DFT results

half-Heusler MgNiSb; r²SCAN; modulus of rigidity (G) 49 GPa; E 126 GPa
scandium gallium telluride ScGaTe₃ [Cmc2₁]; rev-vdW-DF2; mean atomic volume 31.0 Å³ per atom
Ag₂In₂Se₃S [C2], Li interstitial defect (Liᵢ); a hydrogen-like model (on r2SCAN+rVV10's band mass) (remark: a hydrogen-like estimate); defect donor level below the conduction band edge 0.01 eV; deepest defect level measured from the nearest band edge 0.01 eV
Er4Zr3O12 [P-1], O vacancy; the study of a defect in HSE06 (with r2SCAN's lattice and size correction) (remark: 4f levels left out); HSE06 acceptor ionisation energy of the defect, measured from the top of the valence band 5.20 eV; depth of the deepest anion vacancy level from the nearest band edge (HSE06) 1.92 eV
Cd₂SeS (112̄0) [P3m1]; r²SCAN; ionization potential 6.09 eV
CdTi(BO₃)₂ [R3̄]; HSE; minimum direct CB1–CB2 splitting near the CBM (HSE06, up to 5 eV) 0.10 eV
Bi₂AsSe₂ [C2/m]; r2SCAN+D4; mean atomic volume 28.0 Å³ per atom
Ga₂Se₃ (digallium triselenide) [R3̄m]; r2SCAN+rVV10; modulus of rigidity (G) 23 GPa; E 58 GPa [lab value: Ga2Se3 (F-43m): Young's modulus 60.5 GPa (Berkovich nanoindentation)]
yttrium zinc silicide Y₂Zn₅Si [Cmcm], (100)-oriented surface; r2SCAN+rVV10; work function φ 4.29 eV
lithium aluminum chromium oxide Li₃Al₂CrO₆ [C2/m]; r²SCAN; density 3.73 g cm⁻³; energy above the convex hull of competing phases 8 meV/atom; crystal binding energy relative to isolated atoms 5.48 eV atom⁻¹
hafnium aluminum carbide Hf₃Al₃C₅ [P6₃/mmc], N at infinite dilution; r²SCAN; heat of solution of nitrogen on the carbon sublattice -2.35 eV; E_sol(N_C) at the solubility limit 0.87 eV; volume change per N atom substituting for C -1.8 Å³
nickel vanadium selenide NiV₂Se₄ [P3̄m1]; r2SCAN+rVV10; magnetic moment per atom 0.00 Bohr magnetons per atom
magnesium zinc sulfide MgZn₃S₄ [P4̄3m], (110)-oriented surface; band alignment in G0W0 (on r2SCAN's bands); G0W0 ionization potential 7.53 eV; EA (G0W0, most stable surface) 3.46 eV
intermetallic Dy₂Rh₂In [Immm]; r²SCAN; modulus of rigidity (G) 33 GPa; E 91 GPa
lutetium copper oxide LuCu₂O₄ [I4₁/a]; r²SCAN; maximum local moment m_max 0.57 μB; saturation magnetisation μ_0M_s 0.00 T
AgAlSiSe₄ [I4̄], neutral Se vacancy defect (VSe), Se-rich regime; r²SCAN; E_f 2.43 eV